Calculated properties

RbKS (space group F-43m, cubic) by r²SCAN -> lowest ω<sub>opt</sub>(Γ) (< 0 if imaginary) 102.9 1/cm, mean κ<sub>lat</sub> (T = 300 K) 2.201 W m-1 K-1, mean phonon thermal conductivity κ<sub>ph</sub> at 300 K, excluding phonon-isotope scattering 2.207 W m-1 K-1
Li<sub>2</sub>TlBiO<sub>4</sub> (space group I-42m, tetragonal) by MACE-MPA-0 (machine-learned potential) -> Hill-averaged shear modulus G<sub>H</sub> 12.32 GPa, VRH Young's modulus 34.20 GPa, single-crystal elastic constant C11 127.2 GPa, single-crystal elastic constant C12 49.30 GPa, single-crystal elastic constant C13 47.45 GPa, single-crystal elastic constant C33 39.07 GPa
ZrRu<sub>2</sub>In (space group Fm-3m, cubic) by GGA-PBEsol -> bulk resistivity at room temperature 27.2 uOhm cm
HfRhCuSi<sub>2</sub> (space group I-4m2, tetragonal) by AM05 -> formation energy per atom -0.75 eV/atom
TiW<sub>3</sub> (space group P4/mmm, tetragonal) by PET-MAD-S 1.6 (machine-learned potential) (remark: without LO-TO splitting) -> highest phonon wavenumber at q = 0 (without LO–TO splitting) 281 1/cm
BaSr<sub>5</sub>S<sub>2</sub>Se<sub>4</sub> (space group Cm, monoclinic) by DFT-LDA (remark: doubtful) -> average electron effective mass 0.38 m_e
K<sub>3</sub>F<sub>2</sub>Cl (space group P-3m1, trigonal) by PET-MAD-S 1.6 (machine-learned potential) -> formation energy per atom -2.70 eV/atom
CaIn<sub>3</sub> (space group Pm-3m, cubic) by PBEsol+D3(BJ) -> formation energy per atom -0.41 eV/atom
Sr2Zn3CdO6 (space group C2) by AM05 -> formation energy per atom -1.84 eV/atom
Sr<sub>3</sub>TiAl<sub>2</sub>O<sub>9</sub> (space group P-3m1, trigonal), +0.5% isotropic strain within the (0001) plane by vdW-DF-cx -> calculated band-gap energy 0.00 eV
Ti<sub>3</sub>NbB<sub>4</sub> (space group Cm, monoclinic) by SevenNet-l3i5 (machine-learned potential) -> transverse sound velocity v<sub>t</sub> of the polycrystalline aggregate 4.982 km s⁻¹, θ<sub>D</sub> from the mean sound velocity 742.4 K
Mn3N (space group P6322) by optB86b-vdW (remark: not the ground state) -> calculated band-gap energy 0.00 eV
SrCaN<sub>4</sub> (space group C2, monoclinic) by HSE -> incompressibility 58 GPa
Ru<sub>2</sub>AlSi (space group Fm-3m, cubic), +1% axial strain in the [110] direction by GGA-PBEsol -> lowest ω<sub>opt</sub>(Γ) (< 0 if imaginary) 185.9 1/cm
Ag<sub>2</sub>CdSiSe<sub>4</sub> (space group I-42m, tetragonal) by HSE (remark: without LO-TO splitting) -> highest phonon wavenumber at q = 0 (without LO–TO splitting) 418 1/cm
Al<sub>3</sub>GaP<sub>2</sub>Sb<sub>2</sub> (space group C2, monoclinic) by HSE -> D<sub>calc</sub> 3.876 g/cm^3, mean nearest-neighbour (NN) spacing 2.453 Å, a-axis lattice constant 12.92 Å, lattice parameter b 5.818 Å, lattice parameter c 5.819 Å, conventional-cell β 116.7 °
BaNiCuSi (space group P-6m2) by GGA-PBEsol -> bulk resistivity at room temperature 21.8 uOhm cm
CsCuTe (space group P-6m2) by CAM-B3LYP -> calculated band-gap energy 4.04 eV
In<sub>4</sub>RhCu (space group I422, tetragonal) by HSEsol -> calculated band-gap energy 0.00 eV
Fr<sub>2</sub>RhF<sub>5</sub> (space group P4/mmm, tetragonal), -2% isotropic strain within the (001) plane by r²SCAN -> relative change in the (001) interplanar spacing 0.588 %
Ba3Sc2S6 (space group I4/mmm) by r²SCAN (remark: without LO-TO splitting) -> highest phonon wavenumber at q = 0 (without LO–TO splitting) 411 1/cm
half-Heusler LiCdAs by PET-OMAD-S (machine-learned potential) -> incompressibility 48 GPa
Co<sub>2</sub>FeAl (space group Fm-3m, cubic), +0.75% axial strain in the [111] direction by optB88-vdW -> V/N 11.5 Å³/atom
TlVTe<sub>3</sub> (space group C222<sub>1</sub>, orthorhombic) by GGA-PBEsol (remark: without LO-TO splitting) -> highest phonon wavenumber at q = 0 (without LO–TO splitting) 295 1/cm
ZnCdSSe (space group Cm), +0.5% biaxial strain in the (001) plane by HSE -> calculated lowest direct bandgap 2.142 eV; vs measured: Cd0.5Zn0.5S0.5Se0.5 (wurtzite, P63mc): band gap = 2.45 eV (film, 300 K, optical transmission)
MgHfCu<sub>2</sub>Ga<sub>2</sub> (space group P-3m1, trigonal) by GGA-PBEsol (remark: without LO-TO splitting) -> highest phonon wavenumber at q = 0 (without LO–TO splitting) 287 1/cm
YPtZnAl<sub>2</sub> (space group I4mm, tetragonal) by PET-MAD-S 1.6 (machine-learned potential) -> lowest ω<sub>opt</sub>(Γ) (< 0 if imaginary) 87.77 1/cm
Ca<sub>6</sub>ZrSe<sub>8</sub> (space group Fm-3m, cubic) by PBEsol0 -> calculated band-gap energy 3.15 eV
RbKZn2As2 (space group P-3m1) by GGA-PBEsol -> θ<sub>D</sub> from the mean sound velocity 264.4 K
In<sub>2</sub>NP (space group P3m1, trigonal), -1.5% isotropic strain within the (0001) plane by HSE -> E<sub>strain</sub> 4.780 meV per atom, average in-plane stress (σ<sub>xx</sub> + σ<sub>yy</sub>)/2 (tensile > 0) -2.551 GPa
TlSnF3 (space group R-3) by HSE -> calculated band-gap energy 3.94 eV
LaAg2InO4 (space group P-3m1) by r²SCAN (remark: doubtful) -> harmonic average of the effective mass of holes over crystal directions 2.896 m_e